Q: What does PET-OMat-S (machine-learned potential) give for RuGe (space group Pm-3m)?
A: The mean atomic volume is 14.0 Å3/atom.

Task: estimate the SevenNet-0 (machine-learned potential) result for a two-dimensional (2D) nanosheet of TiO2.
Answer: ΔHf -2.95 eV/atom

Task: estimate the rSCAN result for ScNi2 (space group Fd-3m).
Answer: density of states within about 0.2 eV of the Fermi energy 0.680 states/eV per atom

Q: What does MACE-MPA-0 (machine-learned potential) give for InGa3AlNAs4 (space group Cm)?
A: The mean atomic volume is 21.6 Å3/atom.

Q: What does revPBE give for rhombohedral perovskite KNbO3?
A: The ΔHf is -2.39 eV/atom.
Experiment gives KNbO3 (orthorhombic perovskite, Amm2) a formation enthalpy of -1336 kJ/mol, or -2.769 eV/atom (powder, 298 K, oxide melt solution calorimetry with thermochemical cycle).

Q: What does r2SCAN give for MnCoNi6 (space group Pmm2) (remark: doubtful: it includes the strain energy of another functional's geometry)?
A: The ΔHf is -0.07 eV/atom.

Q: What does PBEsol give for Na2TaNbO6 (space group P4/m)?
A: The D_calc is 5.804 g/cm^3, the mean nearest-neighbour (NN) spacing is 2.084 Å, the cell length a is 5.484 Å, the length of lattice vector c is 3.956 Å and the avg. NN distance at the Na site (4 neighbors) is 2.509 Å.

Task: estimate the PET-MAD-S 1.6 (machine-learned potential) result for AuGaSSe (space group R3m) (remark: doubtful: it includes the strain energy of another functional's geometry).
Answer: ΔHf -0.35 eV/atom